When Sc2InAl2N5 (Immm, no. 71) (+3% [100] uniaxial strain) is calculated with PBEsol, the volume per atom is 11 A^3/atom.

We ran SCAN on LaLuO3 (P3m1, no. 156) (-2.4% biaxial strain in (0001), no Poisson relaxation) and found that its energy relative to the unstrained structure is 21.32 meV atom⁻¹ and its mean in-plane stress (negative in compression) is -10.37 GPa.

We ran PET-MAD-S 1.6 (machine-learned potential) on SnCSi2O8 (Imm2, no. 44) (at p = 5 GPa) and found that its volume per atom is 9 A^3/atom.

When CdI2-type NiTe2 is calculated with PET-OMat-S (machine-learned potential) (remark: doubtful: it includes the strain energy of another functional's geometry), the formation energy is -0.2 eV/atom. In the lab, it shows a formation enthalpy of -21 kcal/mol (298 K).

We ran LDA on In2AlPAs2 (I-4m2, no. 119) and found that its volume per atom is 25 A^3/atom.

We ran GFN1-xTB (tight binding) on Ru (Fm-3m, no. 225) and found that its volume per atom is 14 A^3/atom. Experiment gives Ru (P63/mmc) a volume of 13.57 Å³/atom (diffraction).

When Eu3TlAs3 (Pnma) is calculated with PBE+U, the volume per atom is 30 A^3/atom.

We ran LDA on Sr2ZrPbO6 (P4/mmm, no. 123) (cell parameters taken from Sr2ZrTiO6) and found that its calculated min. direct gap is 3.499 eV.

When L12 Pt3Zn (Pm-3m, no. 221) is calculated with PBEsol, the density of states within about 0.2 eV of the Fermi energy is 0.850 states/eV per atom and the ⟨vF⟩ is 4.479 10⁵ m/s.

We ran PBE+D3(BJ) on Cd2I3Cl (R-3m) (+1.6% biaxial strain in the (0001) plane) and found that its frequency of the lowest Γ-point optical mode (negative values denote imaginary frequencies) is 34.78 cm⁻¹, its direction-averaged optical dielectric constant is 4.723 and its zero-frequency electronic refractive index (directional average) is 2.173.

We ran LDA on GeSi2O6 (C2, no. 5) (-1.2% [001] uniaxial strain) and found that its energy relative to the unstrained structure is 0.568 meV atom⁻¹ and its axial stress under uniaxial loading (tensile positive) is -1.290 GPa.

We ran MACE-MPA-0 (machine-learned potential) on Ni2AuAg (Pmm2) (-3% uniaxial strain along [100]) and found that its volume per atom is 15 A^3/atom.